Simulation summary

[r²SCAN] Si3As4 (Fd-3m, #227): near-Fermi-level density of states (DOS, window half-width ≈ 0.4 eV) = 0.407 states/eV per atom
[HSE] Ge2Si3C2 (R3m), at 4 GPa: near-Fermi-level density of states (DOS, window half-width ≈ 0.4 eV) = 0.110 states/eV per atom
[GGA-PBEsol] SrLa3Al8 (P3m1, #156): near-Fermi-level density of states (DOS, window half-width ≈ 0.4 eV) = 0.605 states/eV per atom, G_Hill = 38.52 GPa, isotropic Young's modulus in the Voigt–Reuss–Hill (VRH) scheme = 96.60 GPa, elastic stiffness constant C11 = 128.5 GPa, elastic stiffness constant C12 = 32.39 GPa, elastic stiffness constant C13 = 45.03 GPa
[TM] Sr8RuIr3 (Pm-3m, #221): near-Fermi-level density of states (DOS, window half-width ≈ 0.4 eV) = 0.761 states/eV per atom
[GGA-PBEsol] Ta2NbRu6Pt3 (C2/m, #12), under 8 GPa pressure: near-Fermi-level density of states (DOS, window half-width ≈ 0.4 eV) = 0.701 states/eV per atom
[GGA-PBEsol] AuSn2Sb (C2/m): near-Fermi-level density of states (DOS, window half-width ≈ 0.4 eV) = 0.456 states/eV per atom
[HISS] Zr3CuAu2Ga3Sn3 (P-1, #2), ε_biax = -2% in the (010) plane: near-Fermi-level density of states (DOS, window half-width ≈ 0.4 eV) = 0.300 states/eV per atom, strain energy per atom = 8.525 meV/atom, average in-plane normal stress (+ tensile, − compressive) = -3.512 GPa
[r²SCAN] hexagonal close-packed titanium: near-Fermi-level density of states (DOS, window half-width ≈ 0.4 eV) = 1.145 states/eV per atom, unscreened plasma energy averaged over polarisation directions = 3.907 eV, ωp (basal plane) = 3.842 eV, unscreened plasma frequency along c = 4.035 eV, ρ0λ averaged over transport directions = 12.05 10⁻¹⁶ Ω m², ρ0λ within the basal plane = 13.05 10⁻¹⁶ Ω m²; vs lab value: plasma energy = 2.52 eV (Drude fit by eye to infrared optical constants)
[rMS-RPBEl] Sr2Mg3Ga (R-3m): near-Fermi-level density of states (DOS, window half-width ≈ 0.4 eV) = 0.676 states/eV per atom
[GGA-PBEsol] In6GaN2As5 (R3m): near-Fermi-level density of states (DOS, window half-width ≈ 0.4 eV) = 0.138 states/eV per atom
[AM05] In4Au4BiSb3 (P-43m) (remark: doubtful): near-Fermi-level density of states (DOS, window half-width ≈ 0.4 eV) = 0.535 states/eV per atom
[rev-vdW-DF2] W2ZnO4 (Fd-3m, #227): near-Fermi-level density of states (DOS, window half-width ≈ 0.4 eV) = 0.397 states/eV per atom
[PBEsol+SOC] MnCuPt8 (P4/m, #83) (remark: not the ground state): near-Fermi-level density of states (DOS, window half-width ≈ 0.4 eV) = 1.053 states/eV per atom, largest atomic spin magnetic moment = 3.658 μB, maximum on-site orbital magnetic moment (absolute value) = 0.045 μB
[GGA-PBEsol] Cu2CdSnS2Te2 (Fmm2, #42): near-Fermi-level density of states (DOS, window half-width ≈ 0.4 eV) = 0.160 states/eV per atom, G_Hill = 20.81 GPa, isotropic Young's modulus in the Voigt–Reuss–Hill (VRH) scheme = 56.00 GPa, maximum zone-centre phonon frequency ω_max of the modelled cell = 285.9 1/cm, polycrystalline Poisson's ratio ν (Hill average) = 0.345, longitudinal sound speed in the polycrystalline material = 3.942 km s⁻¹
[DFT-LDA] LaMn2Ge2N (Cmmm, #65), ε_biax = +2% in the (001) plane: near-Fermi-level density of states (DOS, window half-width ≈ 0.4 eV) = 0.786 states/eV per atom, largest atomic spin magnetic moment = 1.940 μB
[DFT-LDA] ScCo3Al4 (Im-3m, #229): near-Fermi-level density of states (DOS, window half-width ≈ 0.4 eV) = 0.899 states/eV per atom, largest atomic spin magnetic moment = 0.000 μB
[r2SCAN+rVV10] NiPd3Si8 (Pm-3m, #221) (remark: doubtful): near-Fermi-level density of states (DOS, window half-width ≈ 0.4 eV) = 0.292 states/eV per atom
[r2SCAN+rVV10] WPt5 (P4/mmm): near-Fermi-level density of states (DOS, window half-width ≈ 0.4 eV) = 1.074 states/eV per atom
[HSE] Ba6SrCa2Zn3 (Cmm2, #35), ε_biax = +1.5% in the (001) plane: near-Fermi-level density of states (DOS, window half-width ≈ 0.4 eV) = 1.019 states/eV per atom, average in-plane normal stress (+ tensile, − compressive) = 0.399 GPa
[HSE06+D3(BJ)] 3R-NbS2 (R3m): near-Fermi-level density of states (DOS, window half-width ≈ 0.4 eV) = 0.601 states/eV per atom
[PBEsol+SOC] NbCuNi6 (Cmmm, #65): near-Fermi-level density of states (DOS, window half-width ≈ 0.4 eV) = 1.224 states/eV per atom
[r²SCAN] Ta4P4TeSe3 (C2, #5): near-Fermi-level density of states (DOS, window half-width ≈ 0.4 eV) = 0.373 states/eV per atom, maximum zone-centre phonon frequency ω_max of the modelled cell = 343.9 1/cm, enthalpy of mixing ΔH_mix from the Immm end members TaPSe and TaPTe = 19.78 meV/atom
[PBEsol+SOC] η-manganese(II) nitride: near-Fermi-level density of states (DOS, window half-width ≈ 0.4 eV) = 0.516 states/eV per atom, largest atomic spin magnetic moment = 3.165 μB, maximum on-site orbital magnetic moment (absolute value) = 0.014 μB; vs lab value: ordered moment = 3.4 μB (for Mn, 11 K, neutron powder diffraction)
[r2SCAN+SOC] MgAg2Se4 (I4_1/a, #88) (remark: doubtful: the average over energy may be far from the value at the Fermi level itself, and can even change the other way): near-Fermi-level density of states (DOS, window half-width ≈ 0.4 eV) = 0.300 states/eV per atom
[r²SCAN] Cu2AlS3 (Cm, #8): near-Fermi-level density of states (DOS, window half-width ≈ 0.4 eV) = 0.532 states/eV per atom
[revTPSS] Zr3N2S (P63/mmc): near-Fermi-level density of states (DOS, window half-width ≈ 0.4 eV) = 0.304 states/eV per atom
[rVV10] Si3MoRu2 (P4/mmm, #123): near-Fermi-level density of states (DOS, window half-width ≈ 0.4 eV) = 0.502 states/eV per atom
[HSE] Ti2WAl3 (P2/m, #10): near-Fermi-level density of states (DOS, window half-width ≈ 0.4 eV) = 0.478 states/eV per atom, maximum zone-centre phonon frequency ω_max of the modelled cell = 356.1 1/cm
[PBEsol+SOC] Co4Al4SiGe3 (I4mm, #107): near-Fermi-level density of states (DOS, window half-width ≈ 0.4 eV) = 0.473 states/eV per atom, largest atomic spin magnetic moment = 0.452 μB, maximum on-site orbital magnetic moment (absolute value) = 0.022 μB
[GGA-PBEsol] MgGd3O (R-3m, #166): near-Fermi-level density of states (DOS, window half-width ≈ 0.4 eV) = 1.216 states/eV per atom, largest atomic spin magnetic moment = 6.881 μB
[HSE] Ca2Ni2Ga (C2/m): near-Fermi-level density of states (DOS, window half-width ≈ 0.4 eV) = 0.394 states/eV per atom
[GGA-PBEsol] NiTaO4 (I-4m2, #119): near-Fermi-level density of states (DOS, window half-width ≈ 0.4 eV) = 0.281 states/eV per atom, maximum zone-centre phonon frequency ω_max of the modelled cell = 884.3 1/cm